{"compound": "Ni2Pd4Ge2Si", "space_group": "Amm2", "system": "Zn incorporated on the Pd sublattice (site 1 of 3), substituted fraction x = 1/16", "method": "hybrid DFT (HSE06)", "density of states N(E) averaged over approximately E_F ± 0.4 eV [states/eV per atom]": 0.147}
{"compound": "CaThI6", "space_group": "R-3", "system": "neutral Ca interstitial, 32-atom cell", "method": "DFT (LDA)", "remark": "doubtful: the moment doesn't fit the electron count, so bands are partly filled on this k-mesh", "total spin moment per cell [μB]": 1.322, "maximum site-projected spin moment [μB]": 0.171}
{"compound": "Sc5SiSe4", "system": "(100)-cut slab, thickness ≈ 9 Å, indexed as {310} in the underlying cubic cell, S substituted for the outermost Se", "method": "WC", "density of states N(E) averaged over approximately E_F ± 0.2 eV [states/eV per atom]": 0.526}
{"compound": "Ba3Pd4Zn4", "space_group": "I-42m", "system": "Au substituting for Zn, 1 in 12", "method": "optB88-vdW", "remark": "doubtful: it includes the strain energy of another functional's geometry", "ΔE_sub [eV]": -0.31}
{"compound": "ZnNiTi4", "space_group": "P4/mmm", "system": "(110)-oriented surface, 8.4 Å thick film", "method": "r2SCAN+rVV10", "E_vac − E_F [eV]": 4.13}
{"compound": "SrAgP", "space_group": "P63/mmc", "system": "(11-20) surface, 6.5 Å film", "method": "DFT (r2SCAN)", "ionization energy [eV]": 4.05}
{"compound": "Pd2LaBaP2", "space_group": "P-3m1", "system": "(11-20)-oriented surface, 4.2 Å thick film", "method": "DFT (r2SCAN)", "mean nearest-neighbor separation [Å]": 2.552, "film thickness measured between the outermost atomic centers [Å]": 2.474, "shortest interatomic distance [Å]": 2.309}
{"compound": "Al2Cu3Au2", "space_group": "C2/m", "method": "hybrid DFT (HSE06)", "calculated bandgap energy [eV]": 0.00}
{"compound": "CuIr3La2P4", "space_group": "C222", "system": "Ag incorporated on the Ir sublattice (4-fold site), substituted fraction x = 1/9", "method": "DFT-PBEsol", "remark": "doubtful: it relaxed to a cell whose proportions differ from the given one's by over 8%", "ΔE_sub [eV]": 0.32}
{"compound": "PdCsC2N2Br", "space_group": "I4/mmm", "method": "SevenNet-0 (machine-learned potential)", "Γ-point frequency of the computational cell's topmost phonon branch [cm⁻¹]": 2245}
{"compound": "NbInO3", "space_group": "R-3", "system": "isolated sheet, thickness of 2 layers", "method": "hybrid DFT (HSE06)", "calculated minimum direct band gap [eV]": 1.857}
{"compound": "L12 SnNi3", "space_group": "Pm-3m", "system": "Zr incorporated on the Ni sublattice, substituted fraction x = 1/24", "method": "mBEEF", "remark": "doubtful: it includes the strain energy of another functional's geometry", "ΔE_sub [eV]": 0.23}
{"compound": "Pd2ScLa", "space_group": "P4/mmm", "system": "(110)-oriented surface, 9.5 Å thick film", "method": "DFT (LDA)", "density of states N(E) averaged over approximately E_F ± 0.2 eV [states/eV per atom]": 0.810}
{"compound": "GaIn3P2Sb2", "space_group": "P3m1", "system": "Sn incorporated on the In sublattice (next to 3 P and 1 Sb), 8.33% Sn doping", "method": "hybrid DFT (HSE06)", "calculated ε(lowest unoccupied) − ε(highest occupied) [eV]": 0.000}
{"compound": "Ga9Ir2Y3", "space_group": "C2/m", "system": "neutral interstitial O atom, 28-atom supercell, elemental reference states", "method": "r2SCAN+D3(BJ)", "remark": "doubtful: it includes the strain energy of another functional's geometry", "E_form [eV]": -2.50}
{"compound": "lutetium pyrosilicate (Lu2Si2O7)", "space_group": "C2/m", "system": "Ge incorporated on the Si sublattice, substituted fraction x = 1/8", "method": "hybrid DFT (HSE06)", "calculated widest DOS gap near the Fermi level E_F [eV]": 6.398, "calculated ε(lowest unoccupied) − ε(highest occupied) [eV]": 6.398, "lab value": "undoped Lu2Si2O7 (C2/m): optical gap 7.15 eV (10 K, exciton peak in synchrotron VUV luminescence excitation)"}